Computed values

PBE+D3 predicts that a 2D slab of GaS (R3̄m, #166) (1-layer slab) has an ionization energy of 6.03 eV. Experiment gives GaS (P63/mmc) an ionisation energy of 6.5 eV (ultraviolet photoemission in ultrahigh vacuum). r²SCAN gives a (001) thin film of VSr₂O₄ (approximately 13 Å thick, with Ba on the outermost Sr sites) a magnetic moment of 0.14 μB per atom. HSE06@PBE predicts that the (001) surface of alpha-PbO2-type SnO2 (Pbcn) (5.3 Å film) has an ionization energy of 8.71 eV. Experimentally, SnO2 (P42/mnm) has an ionisation energy of 7.9 eV. PBE gives a (111) slab of vacancy-ordered double perovskite SnRb₂Br₆ (film thickness 19.1 Å) a surface energy of 0.05 J/m². PBEsol gives a (100) slab of SnCuNi₂ (Ama2, #40) (film thickness 8.5 Å) a work function of 4.76 eV. WC predicts that a (110) slab of TaAgS₃ (Cmcm, #63) (film thickness 9.7 Å) (remark: doubtful: it includes the strain energy of another functional's geometry) has a surface energy of 0.98 J/m². RPBE gives a (100) slab of beta-Ga₂O₃ (C2/m, #12) (film thickness 17.9 Å) (remark: doubtful: it includes the strain energy of another functional's geometry) a surface energy of 0.24 J/m². PBEsol gives a (010) slab of TiGeO₄ (Cmmm, #65) (film thickness 6.5 Å) a computed band gap of 1.63 eV. PBEsol gives NbCoO₄ (C2/m, #12) a lattice constant a of 12.09 Å, a lattice constant b of 3.779 Å, a lattice constant c of 6.415 Å, a density of 5.138 g/cm³, a mean distance to the nearest neighbour of 1.844 Å and a β of the conventional cell of 107.8 °. Experiment gives it a = 12.129, b = 3.749, c = 6.512 Å (on the paper's own axes). PBEsol predicts that HfZrSiO6 (P1) has a volume of 20.3 Å³ per atom. PBE gives the (100) surface of matlockite PbFCl (P4/nmm) (8.0 Å film) an ionization energy of 6.90 eV. PW91 gives a (010) slab of ordered Sn₀.₅Si₀.₅O₂ (Cmmm, #65) (film thickness 6.4 Å) an electron affinity of 5.81 eV. PBEsol predicts that a (112̄0) slab of GaIn₂As₃ (P3m1, #156) (film thickness 8.4 Å) has a mean distance to the nearest neighbour of 2.534 Å, a distance between the film's outermost nuclei of 7.078 Å and a shortest distance between two atoms of 2.444 Å. RPBE predicts that neutral B at an interstitial site (Bᵢ) in Al₁₂Mo (Im3̄, #204) (periodic cell with 26 atoms) has a density of states within about 0.4 eV of the Fermi level of 0.296 states/eV per atom. PBEsol gives a (101̄0) slab of BiIn (P6₃/mmc, #194) (film thickness 7.2 Å) a work function of 4.33 eV. HSE06@PBE predicts that a (001) slab of rock-salt AgCl (Fm3̄m, #225) (film thickness 16.9 Å) has an electron affinity of 4.21 eV. Measurements on AgCl (Fm-3m) find an electron affinity of 3 eV. LDA predicts that a (110) thin film of RuHf (thickness ≈ 9 Å) has a computed band gap of 0.00 eV. PET-MAD-S 1.6 (machine-learned potential) gives a 2D slab of NbSe₂ (P6₃/mmc, #194) (1-layer slab) (remark: doubtful: it includes the strain energy of another functional's geometry) a formation energy of -0.96 eV per atom. PBE+D3(BJ) gives ordered Hf₀.₅Zr₀.₅Br₃Cl (P1, #1) an energy of mixing from HfZrCl8 and HfZrBr8 in the P2 structure of 1.251 meV/atom. PBEsol predicts that Bi on the Sn site (Bi_Sn) in ordered Sn₀.₅Ge₀.₂₅Si₀.₂₅O₂ (Cmmm, #65) (1 in every 4 substituted) (remark: doubtful) has a net spin moment of the cell of 0.121 μB and a largest spin moment on one atom of 0.027 μB. rev-vdW-DF2 gives a sheet of 2H-MoTe2 (P63/mmc) (3 layers) a computed band gap of 0.87 eV. As measured, MoTe2 (P63/mmc) has an optical gap of 1.1 eV (nanostructure, 1 layer, absorption spectrum). EAM (force field) predicts that a (010) slab of Al₅Cu₄Fe (C2/m, #12) (film thickness 4.0 Å) has a surface energy of 1.22 J/m². PBEsol predicts that Cd₂MgO₃ (Cm, #8) has a volume of 14.7 Å³ per atom. PBE predicts that the (10-10) surface of Pb3SeTe2 (P-3m1) (3.9 Å film) has an electron affinity of 3.98 eV. HSEsol predicts that a 2D slab of AuI (P4₂/ncm, #138) (1-layer slab) has an electron affinity of 2.96 eV. PBEsol gives a (110) film of LiIrGa2 (about 8 Å thick) a work function of 4.11 eV. r²SCAN gives a (112̄0) slab of L11 PdPt (film thickness 8.4 Å) a computed band gap of 0.00 eV. PBEsol predicts that NbP (P6̄m2, #187) has a density of states within about 0.4 eV of the Fermi level of 0.301 states/eV per atom. PET-OMat-S (machine-learned potential) predicts that In on the Si site (In_Si) in Au₂LaSi₂ (I4/mmm, #139) (-1% biaxial strain in the (001) plane, 1/10 doping) has a substitution energy of 0.79 eV. SCAN gives a (100) slab of BiBaO₂Br (I4mm, #107) (film thickness 4.1 Å) a computed smallest direct gap of 2.982 eV. PBE+D3(BJ) gives SeS₃ (Cmc2₁, #36) a density of states within about 0.4 eV of the Fermi level of 0.445 states/eV per atom. PBEsol gives In on the Zn site (In_Zn) in stannite SnZnCu₂S₄ (1 in every 4 substituted) a substitution energy of 0.97 eV.